With r2SCAN+rVV10, we obtain for the (011) surface of Cs2GeCl4 (space group Pnma) a surface formation energy of 0.2 J m⁻².
With r2SCAN, we obtain for SrLa₃Al₄O₁₂ (space group R3̄m, #166) a ΔHf of -3.4 eV atom⁻¹.
Calculations on FeZn₂ (space group P4/mmm, #123) with r2SCAN (remark: the magnetic order is undecided) yield a magnetic moment of 0.7 μ_B/atom.
With r2SCAN, we obtain for the (33-1) surface of Al17P18H3 (space group Cm) a surface formation energy of 0.9 J m⁻².
With HSE06+D3, we obtain for MgCd₃I₈ (space group P6₃mc, #186) a V/N of 34 Å³/atom.
Calculations on InGaP₂ (space group P4̄2c, #112) with HSE06 with spin-orbit coupling yield a HSE06 linear spin-splitting constant α_CBM of 0.01 eV Å, a relative weight of the Rashba component in the HSE06 conduction-band-edge spin texture of 0.00 %, a valley splitting Δv of the valence band edge at the HSE06 level of 0.000 meV and a HSE06+SOC band gap indirectness (E_dir − Eg) of 0.00 eV.
In experiments on TeO3 (R-3c), the volume is 11.27 Å³/atom (diffraction). Calculations on TeO3 (space group Cmcm) with r2SCAN+rVV10 yield a V/N of 13 Å³/atom.
With r2SCAN, we obtain for the BaCuGe(101̄2) surface (space group P6₃/mmc, #194) a surface formation energy of 0.6 J m⁻².
With r2SCANh, we obtain for MgAl2Si34C36 (space group Cm) a magnetic moment of 0.0 μ_B/atom.
Calculations on BaPbS2 (space group C2/c) with r2SCAN+rVV10 yield a magnetic moment of 0.0 μ_B/atom.
Calculations on a neutral Zr monovacancy (VZr) in Zr₆RuSb₂ (space group P6̄2m, #189) with r2SCAN yield a vacancy-induced change in total magnetic moment of 0.00 μ_B.
Calculations on PtCu₂Be₉ (space group P4̄m2, #115) with r2SCAN yield a compression modulus of 154 GPa.